Computed values

Calculations on LiYZnP2 (lithium yttrium zinc phosphide) in Pmmm with DFT-PBEsol yield a density of states within about 0.2 eV of the Fermi level of 0.222 states/eV per atom.

With DFT-PBE, we obtain for Zn2HfSnO6 (zinc hafnium tin oxide) in R3 (+4.5% shear, axes [0001] and [11-20]) a calculated band gap of 2.48 eV.

Calculations on kesterite-type ZnCu2GeTe4 with DFT-HSE06 yield a calculated band gap of 0.53 eV.

With DFT-PBE, we obtain for Sn2GeSi3N8 in Pm (-1.2% [001] uniaxial strain) a calculated band gap of 1.86 eV.

Calculations on PtNiTe2 (platinum nickel telluride) in R3m (+1.6% equibiaxial strain in (0001), other strain components zero) with AM05 yield a density of states within about 0.2 eV of the Fermi level of 0.520 states/eV per atom and a mean Fermi velocity of 6.611 10⁵ m/s.

With PBE0, we obtain for monoclinic VAg3O4 a calculated smallest direct gap of 3.187 eV.

With rev-vdW-DF2, we obtain for AlB2-type TiB2 a density of states within about 0.2 eV of the Fermi level of 0.135 states/eV per atom.

With r2SCAN+rVV10, we obtain for PdPtSe3S in P21 (+3% [010] uniaxial strain) a calculated smallest direct gap of 0.559 eV.

With MACE-MPA-0+D3(BJ) (machine-learned potential), we obtain for delta-GaSe in P63mc a volume of 24.7 Å³/atom. Experiment gives GaSe (P63mc) a volume of 24.41 Å³/atom (diffraction).

Calculations on B2 AlRu (+1.5% equibiaxial strain in (111), other strain components zero) with PET-MAD-S 1.6 (machine-learned potential) (remark: without LO-TO splitting) yield a highest zone-center phonon frequency of 315 cm-1.

With EAM (force field), we obtain for intermetallic FePtNi6 in P4/mmm (+2% [110] uniaxial strain) an energy relative to the unstrained cell of 2.220 meV/atom and a uniaxial stress, positive in tension of 2.998 GPa.

With DFT-PBE, we obtain for MgZnO2 in Pmn21 (-0.8% uniaxial strain along [001]) a calculated smallest direct gap of 1.681 eV. When MgZnO2 (alloy, P63mc) is measured, the band gap is 4.5 eV (film).